formula & space group & system & functional & remark & formation energy from the elements [eV per atom] & measured \\
\hline
9R-BaRuO3 & R-3m, No. 166 & - & optB86b-vdW & - & -2.02 & - \\
D022 VNi3 & I4/mmm & - & r2SCAN-L & - & -0.23 & - \\
β-GaS & P63/mmc & - & B3LYP & it relaxed far from the starting structure & -0.80 & formation enthalpy -209.2 kJ/mol (hexagonal, 298 K) \\
B3 BeS & - & r²SCAN-relaxed geometry & RPA & - & -1.33 & formation enthalpy -233 kJ/mol (298 K, thermochemical tables) \\
PrLuSe3 & Cmcm & - & GGA-PBEsol & - & -1.87 & - \\
Co2TiSi & Fm-3m, No. 225 & - & OFR2 & - & -0.71 & formation enthalpy -245 kJ/mol (give or take 0.018, at 298 K, by direct synthesis calorimetry) \\
zircon DyVO4 & - & - & revTPSS & - & -3.02 & - \\
C15 NbCr2 & - & - & HSE06+D3 & - & 0.61 & formation enthalpy -5 kcal/mol, or -0.0723 eV/atom (298 K) \\
alpha-Zn3P2 & P42/nmc & - & LAK & - & -0.34 & formation enthalpy -159 kJ/mol (tetragonal, 298 K) \\
Rb4Ge(P2S6)2 & C2/c, No. 15 & - & GGA-PBE & - & -0.69 & - \\
cubic BAs & F-43m, No. 216 & - & PBE+D3 & - & -0.04 & - \\
Sr2SnS3F2 & Pnma, No. 62 & - & rVV10 & - & -2.31 & - \\
Lu5Ge3 & P63/mcm & - & PBE0 & - & -0.86 & formation enthalpy -744.8 kJ/mol (298.15 K) \\
KBaB5O9 & P21/c, No. 14 & - & BEEF-vdW & - & -2.56 & - \\
LaAu2Ge2 & I4/mmm & - & GGA-PBE & - & -0.61 & - \\
Tl4Nb2S11 & P-1, No. 2 & - & vdW-DF2 & - & -0.68 & - \\
3R-AgInO2 & - & - & revPBE+D3 & - & -0.97 & - \\
MgBr2 & P-3m1 & - & MACE-MPA-0 (a learned potential that was trained on PBE), at its own relaxed structure and not DFT's & - & -1.50 & formation enthalpy -123.7 kcal/mol, or -1.788 eV/atom (CdI2 type, 298 K) \\
orthorhombic Ag2SO4 & Fddd & - & GGA-PBE & - & -0.83 & formation enthalpy -716 kJ/mol (298.15 K, evaluated thermochemical table) \\
pyrite-type RhSe2 & - & - & vdW-DF3-opt2 & - & -0.43 & - \\
LiZnPO4 & Cc, No. 9 & - & LDA & - & -2.42 & - \\
AgBiP2Se6 & R-3, No. 148 & - & r2SCAN, corrected for spin-orbit coupling & - & -0.22 & - \\
SrZrO3 & Pnma & - & BLYP & - & -3.45 & formation enthalpy -1767.3 kJ/mol (298 K) \\
L12 TaRh3 & Pm-3m, No. 221 & - & r2SCAN0 & - & -0.88 & - \\